Calculated properties

tetragonal Mg3Cu4Al [I4/mmm, No. 139]
functional: PET-MAD-S 1.6 (machine-learned potential)
elastic constant C44: 75.89 GPa
Hill-averaged Poisson ratio: 0.277
longitudinal acoustic velocity (polycrystalline average): 5.317 km/s
transverse sound velocity vt of the polycrystalline aggregate: 2.954 km/s
ΘD (elastic): 402.1 K

cubic TiCo4Cu [F-43m, No. 216]
functional: PBEsol
net spin moment: 0.65 μB/atom

tetragonal Pd2AuMg [P42/mmc, No. 131], +0.5% strain applied along the [110] axis
functional: PBEsol
density of states N(E) averaged over approximately EF ± 0.4 eV: 0.303 states/eV per atom
total energy per atom referenced to zero strain: 0.084 meV per atom
uniaxial stress (+ tensile, − compressive): 0.655 GPa

laitakarite (Bi4Se3)
functional: r2SCAN+D3(BJ)
mean atomic volume: 30.6 A^3/atom
experimental value: volume = 30.08 Å³/atom (diffraction)

α-P3N5 [C2/c, No. 15]
functional: r2SCAN
computed minimum direct band gap: 4.447 eV

Co3Mn [P-6m2]
functional: PBEsol
remark: doubtful
formation energy: 0.01 eV atom⁻¹

tetragonal NiSn2 [I4/mcm, No. 140]
functional: MACE-MPA-0 (machine-learned potential)
isotropic shear modulus μ (Hill approximation): 32.91 GPa
Young's modulus E in the Hill approximation: 88.13 GPa
elastic constant C11: 155.9 GPa
elastic constant C12: 61.96 GPa
elastic constant C13: 63.74 GPa
elastic constant C33: 132.0 GPa

monoclinic Mo16AgAu [C2/m, No. 12], +0.8% strain applied along the [100] axis
functional: r2SCAN
longest Ag–neighbour distance in the first coordination sphere: 3.210 Å
average lateral strain: -0.300 %